We ran PBEsol on a neutral Hf vacancy (next to 6 N) in Hf3AlCN (space group P-3m1) (48-atom cell) and found that its density of states N(E) averaged over approximately EF ± 0.4 eV is 0.316 states/eV per atom.
When monoclinic CaPd₆Cu₆ (space group C2/m) is calculated with BEEF-vdW, the density of states N(E) averaged over approximately EF ± 0.4 eV is 0.348 states/eV per atom.
We ran r²SCAN on fcc nickel and found that its density of states N(E) averaged over approximately EF ± 0.4 eV is 1.215 states/eV per atom, its DOS spin polarization near EF is -77.79 %, its Voigt–Reuss–Hill shear modulus is 106.2 GPa, its Young's modulus (Voigt–Reuss–Hill average) is 274.1 GPa, its c11 is 309.7 GPa and its c12 is 172.3 GPa. As measured, Ni (Fm-3m) has a shear modulus of 80 GPa, a Young's modulus of 207 GPa (fcc, average), a C11 of 248.1 GPa (single crystal, 300 K) and a C12 of 150 GPa (10 MHz pulse-echo).
We ran rev-vdW-DF2 on monoclinic TaMoSe₄ (space group Cm) and found that its density of states N(E) averaged over approximately EF ± 0.4 eV is 0.312 states/eV per atom.
When a neutral Cu monovacancy (VCu) in tetragonal SrPtCuAs₂ (space group P4/nmm) (30-atom host supercell) is calculated with r²SCAN+SOC, the density of states N(E) averaged over approximately EF ± 0.4 eV is 0.311 states/eV per atom.
When a Nb-on-Ta substitution (NbTa) in CrB-type tantalum monoboride (doped with 25% niobium) is calculated with LDA, the density of states N(E) averaged over approximately EF ± 0.4 eV is 0.228 states/eV per atom.
We ran r²SCAN on a neutral N interstitial in TiTaAl4 (space group I-4m2) (24-atom cell) and found that its density of states N(E) averaged over approximately EF ± 0.4 eV is 0.476 states/eV per atom.
When trigonal NbWMoS₆ (space group P3m1) is calculated with r²SCAN+D3(BJ), the density of states N(E) averaged over approximately EF ± 0.4 eV is 0.250 states/eV per atom.
We ran TASK on a neutral Mo monovacancy (VMo) (next to 6 C) in trigonal CrMo₃C₂N₂ (space group P3m1) (32-atom host supercell) and found that its density of states N(E) averaged over approximately EF ± 0.4 eV is 0.281 states/eV per atom.
We ran HSE06 on a Li-on-In substitution (LiIn) in cubic Nb₃In (space group Pm3̄n) (substitution level 1/8) and found that its density of states N(E) averaged over approximately EF ± 0.4 eV is 1.000 states/eV per atom.
When neutral interstitial Zn (Znᵢ) in orthorhombic Sr₄Zn₃Ge (space group Pmm2) (32-atom host supercell) is calculated with HSE06, the density of states N(E) averaged over approximately EF ± 0.4 eV is 0.548 states/eV per atom.
We ran HSE06 on Sc6Sb2As3Te (space group C2/m) and found that its density of states N(E) averaged over approximately EF ± 0.4 eV is 0.219 states/eV per atom.